DFT results

Formula & Symmetry & Case & Functional & Remark & Result & observed \\
\hline
Ti$_2$WS$_2$Se$_4$ & No. 156 & -3% biaxial strain in the (0001) plane, other dimensions held & GFN1-xTB (tight binding) & doubtful: it relaxed to a cell whose proportions differ from the given one's by over 8% & theoretical energy band gap 0.00 eV & - \\
RuMo & No. 166 & - & r2SCAN+SOC & - & D(E) averaged from about 0.2 eV below to about 0.2 eV above E$_F$ 0.972 states/eV per atom & - \\
SnPtCa$_2$ & No. 36 & - & MACE-MPA-0 (machine-learned potential) & - & lowest q = 0 optical phonon frequency ν$_{opt}$ (minus sign if imaginary) 54.04 1/cm & - \\
keatite (SiO2) & P43212 & +0.75% uniaxial strain along [001] & non-SCC DFTB (tight binding) & - & strain energy per atom 0.032 meV per atom; stress along the uniaxial loading direction (positive for tension) 0.109 GPa & - \\
Al$_2$Ni$_4$Ir$_2$C & No. 123 & - & MACE-MPA-0 (machine-learned potential) & without LO-TO splitting & highest-frequency Γ mode without LO–TO splitting 602 1/cm & - \\
AlCoRuTa & No. 47 & - & AM05 & - & formation enthalpy -0.45 eV/atom & - \\
CoHfC$_2$ & No. 129 & - & r²SCAN & - & volume per atom 9.9 Å3/atom & - \\
V$_2$HgZnO$_7$ & No. 12 & C2 order with 67% unlike pairs & PBEsol & doubtful: two programs disagree under PBEsol & effective mass of electrons 2.03 mₑ & - \\
Ag$_3$SO$_4$F & No. 215 & -3.6% biaxial strain in the (001) plane & LDA & - & effective mass of electrons 0.41 mₑ & - \\
PdAl2 & Fm-3m & - & HSE06 & - & volume per atom 17.1 Å3/atom & - \\
NbTaSe & No. 74 & - & PET-MAD-S 1.6 (machine-learned potential) & doubtful: it includes the strain energy of another functional's geometry & energy measured from that of the P4mm ordering with an unlike-pair fraction of 54% 2.942 meV per atom & - \\
Co3Cu2Ni & C2/m & - & PBEsol & - & D(E) averaged from about 0.2 eV below to about 0.2 eV above E$_F$ 0.988 states/eV per atom; spin polarisation of the electronic states near the Fermi level -66.40 %; maximum site-projected spin moment 1.640 μB & - \\
AuTcF$_6$ & No. 148 & - & WC & - & formation enthalpy -1.62 eV/atom & - \\
NbLi$_3$S$_2$Se$_2$ & No. 35 & +0.8% biaxial strain in the (100) plane & PBEsol & - & strain energy per atom 0.131 meV per atom; average in-plane stress (σ$_{xx}$ + σ$_{yy}$)/2 (tensile > 0) 0.160 GPa & - \\
PdCoMnV & No. 47 & - & LDA & doubtful & lowest q = 0 optical phonon frequency ν$_{opt}$ (minus sign if imaginary) 135.9 1/cm & - \\
bromine & No. 12 & - & r2SCAN+D3(BJ) & - & volume per atom 33.8 Å3/atom & Br (Cmce): volume 32.25 Å³/atom (80 K, diffraction) \\